First-principles data

Formula	Space group	Case	Functional	Remark	Result	experiment
B2 ZrRu	Pm-3m	-1.5% biaxial strain in the (001) plane	r²SCAN	-	density of states within about 0.2 eV of the Fermi energy 0.262 states/eV per atom; orientationally averaged unscreened plasma frequency 4.902 eV; intraband plasma frequency ω_p (E ∥ ab) 4.966 eV; ħω_p,c 4.771 eV; direction-averaged ρλ 17.02 10⁻¹⁶ Ω m²; resistivity–mean free path product in the basal plane 16.73 10⁻¹⁶ Ω m²	-
TiAgGa2	P3m1	-	optB88-vdW	-	density of states within about 0.2 eV of the Fermi energy 0.813 states/eV per atom	-
LaGa₂	P6/mmm	-	SCAN	-	density of states within about 0.2 eV of the Fermi energy 0.474 states/eV per atom; average v_F 5.256 10⁵ m/s	-
WC-type NbN	P-6m2	-	PBEsol	-	density of states within about 0.2 eV of the Fermi energy 0.118 states/eV per atom; orientationally averaged unscreened plasma frequency 1.653 eV; intraband plasma frequency ω_p (E ∥ ab) 1.764 eV; direction-averaged ρλ 57.04 10⁻¹⁶ Ω m²; resistivity–mean free path product in the basal plane 51.01 10⁻¹⁶ Ω m²; c-axis resistivity–mean free path product 74.72 10⁻¹⁶ Ω m²	NbN (Fm-3m): plasma energy 8.89 eV (film, Drude-Lorentz fit to a published dielectric function), plasma energy 7.17 eV (film, 295 K, Drude-Lorentz fit to published optical spectra)
B2 MgLa	Pm-3m	-	PBEsol	-	density of states within about 0.2 eV of the Fermi energy 0.989 states/eV per atom; average v_F 3.722 10⁵ m/s; orientationally averaged unscreened plasma frequency 3.825 eV; direction-averaged ρλ 14.32 10⁻¹⁶ Ω m²	-
PtCoO₂ delafossite	-	-	PBEsol	doubtful	density of states within about 0.2 eV of the Fermi energy 0.150 states/eV per atom; average v_F 6.780 10⁵ m/s	-
Nb (niobium)	Im3̄m	pressurized to 3 GPa	WC	-	density of states within about 0.2 eV of the Fermi energy 1.471 states/eV per atom; average v_F 5.775 10⁵ m/s	-
AuInSn	P4/nmm	-	LDA	-	density of states within about 0.2 eV of the Fermi energy 0.398 states/eV per atom	-
CaGa	Cmcm	-	PBE	-	density of states within about 0.2 eV of the Fermi energy 0.524 states/eV per atom; average v_F 5.176 10⁵ m/s	-
omega-hafnium	-	-	PBEsol	-	density of states within about 0.2 eV of the Fermi energy 0.817 states/eV per atom; average v_F 3.654 10⁵ m/s; G_Hill 63.91 GPa; Hill-averaged Young's modulus 161.8 GPa; C11 209.4 GPa; C12 81.92 GPa	Hf (hcp, P63/mmc): shear modulus 56 GPa; Hf (hexagonal, P63/mmc): Young's modulus 138 GPa (298 K)
MgCNi3	Pm-3m	-	PW91	-	density of states within about 0.2 eV of the Fermi energy 0.861 states/eV per atom	-
Mo3Al5	P4/mmm	-	r²SCAN	-	density of states within about 0.2 eV of the Fermi energy 0.610 states/eV per atom	-
anti-rutile dititanium nitride	-	-	LDA	-	density of states within about 0.2 eV of the Fermi energy 0.474 states/eV per atom	-
HfMoC	P3m1	-	WC	-	density of states within about 0.2 eV of the Fermi energy 0.682 states/eV per atom; average v_F 2.194 10⁵ m/s	-
CaSi2	I4/mmm	-	r²SCAN	-	density of states within about 0.2 eV of the Fermi energy 0.360 states/eV per atom; average v_F 6.899 10⁵ m/s	-
L12 TaCo3	Pm-3m	-	LDA	-	density of states within about 0.2 eV of the Fermi energy 0.944 states/eV per atom; average v_F 2.663 10⁵ m/s	-
bcc rubidium	-	-	rev-vdW-DF2	-	density of states within about 0.2 eV of the Fermi energy 0.897 states/eV per atom; average v_F 7.226 10⁵ m/s	-
Li	Fm-3m	+2.4% biaxial strain in the (110) plane	optB86b-vdW	-	density of states within about 0.2 eV of the Fermi energy 0.493 states/eV per atom; average v_F 8.079 10⁵ m/s; orientationally averaged unscreened plasma frequency 6.541 eV; direction-averaged ρλ 9.813 10⁻¹⁶ Ω m²; direction-averaged in-plane stress σ_ip (positive for tension) 0.517 GPa	unstrained Li (Im-3m): plasma energy 6.4 eV (by fitting optical data)
Hg2S	Pn-3m	-	r²SCAN	doubtful	density of states within about 0.2 eV of the Fermi energy 0.700 states/eV per atom	-
BaZn2Si2	I4/mmm	on the lattice of BaMg2Si2	optB88-vdW	-	density of states within about 0.2 eV of the Fermi energy 0.223 states/eV per atom	-
TiSiC₂	R3m	fixed GeSiC₂ cell	PBE	-	density of states within about 0.2 eV of the Fermi energy 0.243 states/eV per atom; average v_F 2.011 10⁵ m/s	-
Mo (molybdenum)	Im3̄m	+1.5% [110]/[001] shear strain	r²SCAN	-	density of states within about 0.2 eV of the Fermi energy 0.562 states/eV per atom; average v_F 8.415 10⁵ m/s; orientationally averaged unscreened plasma frequency 8.719 eV; direction-averaged ρλ 6.170 10⁻¹⁶ Ω m²; E_strain 1.235 meV per atom; stress in shear 1.572 GPa	Mo (Im-3m): product of resistivity and mean free path 6.2 10⁻¹⁶ Ω m² (film, 295 K, by Fuchs' model, Fuchs-Sondheimer fit of resistivity against thickness); unstrained Mo (Im-3m): plasma energy 7.2 eV (295 K, Drude fit)
C54-titanium disilicide	-	-	r²SCAN	-	density of states within about 0.2 eV of the Fermi energy 0.342 states/eV per atom; orientationally averaged unscreened plasma frequency 5.348 eV; direction-averaged ρλ 11.97 10⁻¹⁶ Ω m²	plasma energy 4.2 eV (Drude fit to optical constants)
L12 TiRh₃	-	-	PBEsol	-	density of states within about 0.2 eV of the Fermi energy 0.920 states/eV per atom; average v_F 4.056 10⁵ m/s; G_Hill 140.9 GPa; Hill-averaged Young's modulus 358.2 GPa; C11 381.1 GPa; C12 200.6 GPa	-
TaSiC₂	P3m1	-	LDA	-	density of states within about 0.2 eV of the Fermi energy 0.498 states/eV per atom; average v_F 3.307 10⁵ m/s	-
Pd	Fm-3m	-3% biaxial strain in the (001) plane, other dimensions held	PBEsol	-	density of states within about 0.2 eV of the Fermi energy 1.966 states/eV per atom; average v_F 3.207 10⁵ m/s; orientationally averaged unscreened plasma frequency 8.014 eV; intraband plasma frequency ω_p (E ∥ ab) 8.026 eV; ħω_p,c 7.989 eV; direction-averaged ρλ 3.775 10⁻¹⁶ Ω m²	unstrained Pd (Fm-3m): plasma energy 6.5 eV (crystalline, Drude range up to 0.16 eV, damping 0.16 eV, optical), plasma energy 6.5 eV (crystalline, Drude fit), plasma energy 5.5 eV
Li₃Au	Fm3̄m	+1.5% axial strain in the [001] direction	SCAN	-	density of states within about 0.2 eV of the Fermi energy 0.292 states/eV per atom; average v_F 7.846 10⁵ m/s; E_strain 0.118 meV per atom; uniaxial stress (+ tensile, − compressive) 0.095 GPa	-
WVN	R3m	-	WC	-	density of states within about 0.2 eV of the Fermi energy 0.618 states/eV per atom; average v_F 3.459 10⁵ m/s	-
IrRhPt2	P3m1	on the lattice of IrRhAl2	LDA	-	density of states within about 0.2 eV of the Fermi energy 1.415 states/eV per atom; average v_F 3.294 10⁵ m/s	-
MgRu₂	Fd3̄m	fixed MgCu₂ cell	PBEsol	-	density of states within about 0.2 eV of the Fermi energy 1.439 states/eV per atom; orientationally averaged unscreened plasma frequency 5.008 eV; direction-averaged ρλ 6.059 10⁻¹⁶ Ω m²	-
rocksalt titanium nitride	Fm3̄m	pressurized to 4.5 GPa	r²SCAN	-	density of states within about 0.2 eV of the Fermi energy 0.401 states/eV per atom; average v_F 7.388 10⁵ m/s; orientationally averaged unscreened plasma frequency 7.965 eV; direction-averaged ρλ 5.948 10⁻¹⁶ Ω m²	TiN (Fm-3m) at ambient pressure: plasma energy 7 eV
TiSb₂ (titanium diantimonide)	I4/mcm	-	PBEsol	doubtful	density of states within about 0.2 eV of the Fermi energy 0.270 states/eV per atom	-